First-principles data

| Formula | Space group | lab value | Theory | Remark | Result |
|---|---|---|---|---|---|
| C26H20O4 | P-1 | - | r2SCAN+rVV10 | - | hole mass (at 12° from the normal to the ac plane) 4.7 m_e; hole mass (at 19° from the normal to the ab plane) 8.2 m_e; hole mass (at 18° from a) 30 m_e |
| La2CoGa4Sn2 | I4/mmm | - | r2SCAN | - | sizes of spin moments (with spin-orbit coupling, Co) 1.23 μB |
| Rb4AuO | Cmcm | - | r2SCAN+rVV10 | - | mean Bader basin volume (Rb) 41.9 Å³; mean Bader basin volume (Au) 56.3 Å³; mean Bader basin volume (O) 20.7 Å³ |
| Ba4N2HI | R-3m | - | r2SCAN+rVV10 shifted to the HSE06 gap | - | refractive index at 589 nm (across c) 2.61; refractive index at 589 nm (along c) 2.66 |
| EuThGe2O7 | C2 | - | r2SCAN | - | quadrupole coupling size (Th) 2502 MHz; highest NQR line (Th) 700 MHz; field gradient Vzz (Ge) 5.52 ×10²¹ V/m²; field gradient's asymmetry (Ge) 0.41; quadrupole coupling size (Ge) 26.1 MHz; highest NQR line (Ge) 4.30 MHz |
| Er4Si2O7S3 | I41/amd | volume = 14.22 Å³/atom (diffraction) | r2SCAN | - | volume 14.1 Å³ per atom |
| CoNiPdPt | I-4m2 | - | r2SCAN | metallic, and in good metals electrons carry most of the heat | bulk over shear modulus 2.46; longitudinal sound speed 4.91 km/s; transverse sound speed 2.52 km/s; mean sound speed 2.82 km/s; Debye temperature 355 K; minimum lattice thermal conductivity 0.99 W/(m K) |
| Ni2PdTe4 | Fd-3m | - | r2SCAN | - | magnetisation 0.030 T; spin polarisation at Fermi level 12 % |
| ordered CsSr0.5Ca0.5As | P-4m2 | - | r2SCAN+rVV10 | - | electron mass (in the ab plane) 0.28 m_e; electron mass (along c) 0.39 m_e |
| YI2 | R3m | - | HSE06 | - | sizes of the largest moments within atomic spheres (Y) 0.37 μB |
| Sr2Zn3Al | Cm | - | r2SCAN | - | mean Bader charge (Sr) 1.31 e; mean Bader charge (Zn) -0.79 e; mean Bader charge (Al) -0.24 e |
| CsPb2GaF8 | P-1 | - | r2SCAN | - | hole mass (at 9° from [01−1]) 2.9 m_e; hole mass (at 22° from [011]) 3.5 m_e; hole mass (at 11° from the normal to the bc plane) 16 m_e |
| Ru5RhAl6 | Cmmm | - | r2SCAN | - | mean Bader basin volume (Ru) 21.6 Å³; mean Bader basin volume (Rh) 21.0 Å³; mean Bader basin volume (Al) 4.9 Å³ |
| Mg3Pd2Al9 | Immm | - | r2SCAN | - | interband ε2 (0.5 eV) 64; interband ε2 (0.75 eV) 50; interband ε2 (1 eV) 39; interband ε2 (1.25 eV) 38; interband ε2 (1.5 eV) 44; interband ε2 (2 eV) 37 |
| Y5MgAg4 | P4/mmm | - | r2SCAN | metallic, and in good metals electrons carry most of the heat | electronic thermal conductivity by Wiedemann Franz at 300 K 25 W/(m K); bulk over shear modulus 2.32; longitudinal sound speed 4.03 km/s; transverse sound speed 2.11 km/s; mean sound speed 2.36 km/s; Debye temperature 241 K; minimum lattice thermal conductivity 0.54 W/(m K) |
| CsAgSnF6 | P312 | - | r2SCAN | - | bulk over shear modulus 4.37; longitudinal sound speed 2.69 km/s; transverse sound speed 1.13 km/s; mean sound speed 1.27 km/s; Debye temperature 136 K; minimum lattice thermal conductivity 0.35 W/(m K) |
| AgCuOsCl6 | P-31c | - | r2SCAN | - | mean Bader basin volume (Ag) 19.5 Å³; mean Bader basin volume (Cu) 11.2 Å³; mean Bader basin volume (Os) 14.2 Å³; mean Bader basin volume (Cl) 25.1 Å³ |
| Pt6Al2B | Fm-3m | - | r2SCAN | - | energy of formation -0.59 eV per atom |
| Ti3Pt2Ga3 | P-62m | - | r2SCAN | - | magnetisation 0.031 T; spin polarisation at Fermi level 2 % |
| Ti4NiBi2 | I4/mcm | - | r2SCAN | - | nearest neighbours (Ni–Ni) 2.39 Å; nearest neighbours (Ti–Ni) 2.56 Å; nearest neighbours (Ti–Bi) 2.96 Å |
| C14H10Br3N5O4 | P-1 | - | r2SCAN+rVV10 | - | energy above hull 245 meV/atom; cohesive energy 4.99 eV/atom; density 2.12 g/cm³ |
| MgV5Ru6 | Immm | - | r2SCAN | - | nearest neighbours (V–Ru) 2.56 Å; nearest neighbours (Mg–Ru) 2.62 Å |
| HfMoO4 | C2/m | - | HSE06 | - | theoretical least direct gap 1.78 eV |
| Np(IO3)4 | P4_2/n | - | HSE06 | - | theoretical band gap 3.71 eV |